Crystal  Symmetry  Case  observed  Theory  Remark  Result
MgSO4  I41/amd  -  MgSO4 (Pnma): highest zone-centre phonon 1256 cm⁻¹ (powder, Raman spectroscopy)  PET-OMAD-S (machine-learned potential)  without LO-TO splitting  highest optical phonon frequency at Γ 1148 cm-1
Li1 Mg1 Na1 S2  P3m1, trigonal  -  -  PET-MAD-S 1.6 (machine-learned potential)  -  Hill-averaged shear modulus GH 23.80 GPa; modulus of elasticity (Hill average) 58.92 GPa; C11 82.06 GPa; C12 28.96 GPa; C13 16.73 GPa; C33 57.04 GPa
In1 N2 Sc1  C2/m, monoclinic  -  -  DFT-PBEsol  -  compression modulus 195 GPa
Nb2 Ta1 W3  Cmm2, orthorhombic  -  -  DFT-PBEsol  -  mean density of states in a window of roughly ±0.2 eV centred on EF 0.692 states/eV per atom; Hill-averaged shear modulus GH 94.33 GPa; modulus of elasticity (Hill average) 251.0 GPa; directionally averaged bare plasma frequency 6.751 eV; ρ × λ (directional average) 7.784 10⁻¹⁶ Ω m²; ν (Hill average) 0.330
Al2 C1 Ti6  P-62m, hexagonal  on the lattice of Ti6Ga2C  -  DFT-HSE06  -  theoretical band gap 0.00 eV
wurtzite MgTe  -  -3% uniaxial strain along [11-20], other dimensions held  -  DFT-PBEsol  -  minimum optical phonon frequency ω_min at the Γ point (imaginary modes negative) 32.01 cm-1; orientationally averaged electronic relative permittivity εr,∞ 5.620; directionally averaged long-wavelength refractive index 2.371
As1 Cu1 In1 O4  I-4, tetragonal  on the lattice of AgCuAsO4  -  MGGAC  -  mean density of states in a window of roughly ±0.2 eV centred on EF 0.219 states/eV per atom
C1 In1 Ta3  Cmcm, orthorhombic  -  -  PET-OMAD-S (machine-learned potential)  -  Hill-averaged shear modulus GH 77.71 GPa; modulus of elasticity (Hill average) 204.2 GPa; ν (Hill average) 0.314; polycrystalline longitudinal elastic wave velocity vl 4.504 km/s; transverse elastic wave velocity in the polycrystal 2.345 km/s; Debye temperature from elastic constants 311.7 K